Simulation summary

compound; space group; theory; shear modulus [GPa]; Young's modulus [GPa]; measured
Cs2SiSe4; C2/m; r2SCAN; 7; 18; -
Mn7Si3O14; P2_1; r2SCAN; 47; 125; -
K2HgSnTe4; I-42m; r2SCAN+rVV10; 13; 32; -
SnB4S7; Pmn2_1; r2SCAN+rVV10; 56; 129; -
TaNbSe; P4/nmm; r2SCAN+rVV10; 53; 132; -
Mn5V4O12; C2/c; r2SCAN+U; 52; 141; -
ScZnAl; Immm; r2SCAN; 64; 155; -
Nb4Cr2Si5; Ibam; r2SCAN; 118; 288; -
Sc4CoRu; I422; r2SCAN; 23; 63; -
Ni15Zn4Sb; P4/mmm; r2SCAN; 78; 206; -
Tl3IrCl6; P2_1/c; r2SCAN+rVV10; 7; 19; -
NbCuSi; P4/nmm; r2SCAN; 108; 275; -
Sc2Fe3Ir; R-3m; r2SCAN; 79; 200; -
Ag2Zn7; Cmcm; r2SCAN; 51; 130; -
NaNiIO6; P312; r2SCAN; 41; 102; -
Sc3TaCo4; P4/mmm; r2SCAN; 75; 188; -
Th2Hg3Sn3; Pmmm; r2SCAN; 30; 81; -
ordered Sn0.5Ge0.5O2; Cmmm; r2SCAN+rVV10; 118; 303; -
K3Cd2SbO6; C2/m; r2SCAN; 44; 114; -
Sc5CO5; C2/m; r2SCAN; 117; 285; -
ordered Cd0.75Zn0.25S; P-43m; r2SCAN+rVV10; 19; 53; -
CrNbO4; C2/m; r2SCAN; 73; 193; CrNbO4 (alloy, P42/mnm): shear modulus = 100 GPa, Young's modulus = 253 GPa
Ti2WIn; Fm-3m; r2SCAN; 52; 141; -
Y3ThBi4; Cmmm; r2SCAN; 36; 91; -
IrSb6O12; R-3; r2SCAN; 14; 35; -
ordered NiGe0.125Si0.875; P-1; r2SCAN; 86.8; 224; -
Zr2ZnAl3; R-3m; r2SCAN+rVV10; 104; 244; -
Nb3Co; Pm-3n; r2SCAN; 82; 216; -
Hg2CdSe3; Cc; r2SCAN+rVV10; 13; 36; -
Y5GaSn2; I4/mcm; r2SCAN; 34; 86; -
Ag2HgSnTe4; I-42m; r2SCAN+rVV10; 13; 34; -
Ba2YGaTe5; Cmc2_1; r2SCAN; 15; 40; -